Computed values

Ni2B [I4/mcm, no. 140] by r2SCAN+rVV10 => cohesive energy 5.67 eV per atom
sanmartinite (ZnWO4) by r2SCAN, Reuss's bound at 300 K => bulk modulus 147 GPa [measured: bulk modulus 145 GPa (wolframite, powder, high-pressure x-ray diffraction)]
Ag7AsS6 [P213] by r2SCAN+D3 => energy of formation -0.14 eV per atom [measured: formation enthalpy -201 kJ/mol (by electromotive force measurements)]
phenacite-type Li2MoO4 by PBE+D3 => static permittivity 5.4 [measured: static permittivity 5.5 (ceramic, at microwave frequency)]
rhombohedral perovskite CsGeI3 by GGA-PBEsol => energy of formation -0.83 eV per atom
Rb(H2SeO3)(HSeO3) [P212121, no. 19] by GGA-PBEsol => volume 13.7 Å³ per atom [measured: volume 13.84 Å³/atom (diffraction)]
WCl4 [C2/m] by LAK => spin moment of W 0.60 μB
cubic perovskite CsCaCl3 [Pm-3m, no. 221] by HSEsol => calculated band gap 6.69 eV
Pd [Fm-3m, no. 225] by SCAN => spin moment of Pd 0.49 μB
α-PdSn2 by HSE06 hybrid DFT => lattice constant a 6.550 Å, lattice constant c 24.258 Å [measured: a = 6.491, c = 24.353 Å (diffraction)]
chalcopyrite LiInTe2 [I-42d, no. 122] by vdW-DF-cx => lattice constant a 6.486 Å, lattice constant c 12.628 Å [measured: a = 6.418, c = 12.498 Å (chalcopyrite)]
TbPO4 [I41/amd] by GGA-PBE => isotropic shear modulus 58.8 GPa, isotropic Young's modulus 154 GPa, isotropic Poisson's ratio 0.309, elastic constant C11 243 GPa, elastic constant C12 26.6 GPa, elastic constant C13 91.9 GPa
LaOs2 [P63/mmc, no. 194] by PET-OMat (a learned potential that was trained on PBE), at its own relaxed structure and not DFT's => energy of formation -0.06 eV per atom
Ba2YInTe5 [Cmc21] by LAK => energy of formation -1.48 eV per atom
galena (PbS) [Fm-3m, no. 225] by r2SCANh => elastic constant C33 142 GPa, elastic constant C44 21.2 GPa, elastic constant C66 21.2 GPa [measured: C44 24.8 GPa (cubic)]
ilmenite-type CoTiO3 by revPBE+D3 (remark: D3 may have made this false; of the electrons alone, at long wavelengths) => refractive index 3.47, birefringence 0.843
Heusler Fe2MnSi by optB88-vdW => volume 10.9 Å³ per atom [measured: volume 10.92 Å³/atom (diffraction)]
Na2Ti6O13 [C2/m, no. 12] by r2SCAN+rVV10 => energy of formation -3.20 eV per atom [measured: formation enthalpy -6320 kJ/mol (powder, 298.15 K, hydrofluoric acid solution calorimetry)]
CuAl2O4 spinel by BEEF-vdW => net moment 0.14 μB per atom
monoclinic WO3 [P21/c, no. 14] by HSE06+D3 => calculated least direct gap 3.06 eV [measured: smallest direct gap 3.5 eV (direct optical gap, photoelectrochemical)]
Ag5IO6 [R-3c, no. 167] by HSE06 hybrid DFT => calculated band gap 1.14 eV [measured: band gap 1.4 eV (optical)]
Pb2Nb2O3(SeO3)4 [C2/c, no. 15] by r2SCAN+rVV10 => cohesive energy 4.80 eV per atom
rocksalt EuS [Fm-3m, no. 225] by r2SCANh (remark: the same as its TO mode, since it is a metal in this method) => LO phonon at Γ 179 cm⁻¹ [measured: zone-centre LO phonon 266.5 cm⁻¹ (cubic, IR measurement)]
ZrS3 [P21/m, no. 11] by RPBE (remark: the highest of several in any direction) => LO phonon at Γ 526 cm⁻¹
Tl2Cu2SnS4 [Ibam, no. 72] by BLYP => energy of formation -0.34 eV per atom
scheelite-type SrMoO4 [I41/a] by r2SCAN+rVV10 => cohesive energy 6.03 eV per atom
alpha-Dy2S3 by r2SCANh => energy of formation -2.44 eV per atom
Ag2MoO4 [Fd-3m] by PBEsol, harmonic, on the crystal relaxed again in that (remark: without LO-TO splitting) => top optical phonon 838 cm⁻¹ [measured: highest zone-centre phonon 873 cm⁻¹ (powder, micro-Raman)]
B2 TiNi [Pm-3m] by GGA-PBE => lattice constant a 3.011 Å [measured: a = 3.01 Å (B2, approximate value, 50 at.% Ni)]
Nd2Ti2O7 [P21] by revPBE => energy of formation -3.11 eV per atom
Ni2NbSn [Fm-3m] by GGA-PBEsol => energy of formation -0.24 eV per atom
B2 CsAu, structure relaxed at the r²SCAN level by LC-ωPBE => calculated least direct gap 5.21 eV